* CoMn2Ni (Pmmm, No. 47), at a pressure of 12 GPa: GGA-PBE volume per atom 10.5 Å³ per atom
* Ca3In2 (P4/mbm, No. 127): SevenNet-l3i5 (machine-learned potential) (remark: without LO-TO splitting) highest optical phonon frequency at Γ 157 cm^-1
* TaNbVC2 (R3m), +1.5% uniaxial strain along [0001]: r²SCAN a-axis lattice constant 3.081 angstrom, unit-cell parameter c 21.98 angstrom, calculated density 9.614 g cm⁻³, mean nearest-neighbor separation 2.147 angstrom, minimum first-shell distance around Ta 2.148 angstrom, longest Ta bond length in the first coordination shell 2.148 angstrom
* Cu3Se4Ta (P-43m, No. 215): r²SCAN minimum optical phonon frequency ω_min at the Γ point (imaginary modes negative) 70.18 cm^-1
* Sc2GaAlN4 (Imm2): HSE theoretical energy band gap 1.87 eV
* S3SeSn2 (P3m1, No. 156), under biaxial strain of +0.75% in the (0001) plane: DFT-LDA theoretical minimum direct energy gap 0.863 eV
* ScTaO4 (Cmmm): SevenNet-l3i5 (machine-learned potential) minimum optical phonon frequency ω_min at the Γ point (imaginary modes negative) 15.71 cm^-1
* B1 CaS: SevenNet-l3i5+D3(BJ) (machine-learned potential) volume per atom 22.4 Å³ per atom; vs experiment: volume 23.03 Å³/atom (diffraction)
* MgO2Zn (Pmmn, No. 59), +3.6% uniaxial strain parallel to [001]: r²SCAN longest O bond length in the first coordination shell 2.195 angstrom, average Poisson strain -0.872 %
* WMo4 (I4/m), +1.5% biaxial strain in the (100) plane, other dimensions held: PET-OMat-S (machine-learned potential) strain-induced change in total energy 12.58 meV per atom, avg. in-plane stress (+ = tension) 8.196 GPa
* AlBNP (P3m1): rSCAN volume per atom 11.4 Å³ per atom
* L10 CoPt: GGA-PBEsol enthalpy of formation -0.08 eV per atom
* BaMnSb2 (I4/mmm), at 1 GPa: GGA-PBEsol maximum local spin moment 3.607 Bohr magnetons; vs experiment: BaMnSb2 (I4/mmm): ordered moment 3.95 μB (for Mn, at 4 K, by neutron diffraction, on a single crystal)
* Se2Ta, nanosheet, +0.75% uniaxial strain along the shortest lattice vector: GGA-PBE (remark: without LO-TO splitting) highest optical phonon frequency at Γ 251 cm^-1
* Co8IrTa2Ti (Cm, No. 8): GGA-PBE electronic density of states near the Fermi level (within about 0.4 eV) 1.133 states/eV per atom
* GeSb2Se4, nanosheet: DFT-LDA (remark: doubtful: the gap is so narrow that the bands may be crossed or inverted) theoretical minimum direct energy gap 0.399 eV
* Sb2SeTe2, sheet: DFT-LDA (remark: doubtful) E_vac − E_VBM 5.57 eV
* BrClLi6O2 (P4/mmm, No. 123), under uniaxial strain of +3.6% in the [001] direction, other dimensions fixed: PBEsol+D3(BJ) minimum optical phonon frequency ω_min at the Γ point (imaginary modes negative) 117.2 cm^-1
* Br2CsFPb (P4/mmm, No. 123), -1.5% uniaxial strain parallel to [110]: DFT-LDA volume per atom 32.2 Å³ per atom
* LaRu3Pb2 (P6/mmm), at 1.5 GPa: vdW-DF2 electronic density of states near the Fermi level (within about 0.2 eV) 1.120 states/eV per atom, electron spin polarization in an energy window around EF -6.33 %, maximum local spin moment 0.087 Bohr magnetons
* Ga2LaNi (Cmmm, No. 65), at a pressure of 9 GPa: r²SCAN electronic density of states near the Fermi level (within about 0.2 eV) 0.634 states/eV per atom
* TiAl3-type Ga3Nb: DFT-LDA electronic density of states near the Fermi level (within about 0.2 eV) 0.154 states/eV per atom
* 3R-S2W (R3m, No. 160), under biaxial strain of -2% in the (10-10) plane: PBE+D3(BJ) minimum optical phonon frequency ω_min at the Γ point (imaginary modes negative) 298.4 cm^-1
* wurtzite AlP (P63mc): PET-OMAD-S (machine-learned potential) volume per atom 20.5 Å³ per atom